DFT results

At the PBEsol level, Pt4NbW3 in I4/mmm shows an atomic volume of 15 Å³/atom.
According to TM, Ti$_{2}$AgAl$_{3}$ in R$\bar{3}$m has a theoretical bandgap of 0.0 eV.
At the r2SCAN level, MgGa$_{2}$SiN$_{4}$ in I$\bar{4}$2m (+1.5% biaxial strain in the (001) plane) shows a minimum optical phonon frequency ω$_{min}$ at the Γ point (imaginary modes negative) of 211.7 1/cm, an average κ$_{L}$ at 300 K of 73.78 W/(m K), a phonon thermal conductivity κ$_{ph}$ in the plane normal to c at 300 K of 76.15 W/(m K), a lattice thermal conductivity κ$_{L}$ along c at 300 K of 69.04 W/(m K) and a directionally averaged lattice thermal conductivity at 300 K without isotope scattering of 78.51 W/(m K).
At the HSE06 level, TaMoCo6 in P-6m2 (remark: doubtful: the run may have ended in a false, metastable or unconverged electronic or spin state) shows a N(E) within ~0.2 eV of E$_{F}$ of 0.508 states/eV per atom.
According to r2SCAN, CsKIn$_{2}$Pb$_{2}$ in P4mm (+2.25% shear strain between [100] and [001]) has a strain energy per atom of 0.311 meV atom⁻¹ and a τ of 0.114 GPa.
At the r2SCAN level, Cs2Sn2O3 in R-3m shows an atomic volume of 26 Å³/atom. As measured, Cs2Sn2O3 (Pnma) has a volume of 26.63 Å³/atom (diffraction).
According to HSE12, A15 Zr$_{3}$Sn in Pm$\bar{3}$n has a N(E) within ~0.2 eV of E$_{F}$ of 1.044 states/eV per atom.
According to SevenNet-0+D3(BJ) (machine-learned potential), RhAlCl$_{6}$ in C2 has an atomic volume of 22 Å³/atom.
According to HSE06, MgGa$_{2}$SiP$_{4}$ in I$\bar{4}$2m has a theoretical lowest direct band-gap energy E$_{dir}$ of 2.217 eV.
At the r2SCAN level, NaTbO$_{2}$ in I4$_{1}$/amd shows an atomic volume of 14 Å³/atom.
According to evGW@r2SCAN, SnPb$_{2}$SiO$_{8}$ in Cmmm has a theoretical lowest direct band-gap energy E$_{dir}$ of 0.730 eV.
At the HSE06 level, NbWMo$_{2}$Si$_{8}$ in P4/mmm shows a minimum optical phonon frequency ω$_{min}$ at the Γ point (imaginary modes negative) of 105.9 1/cm.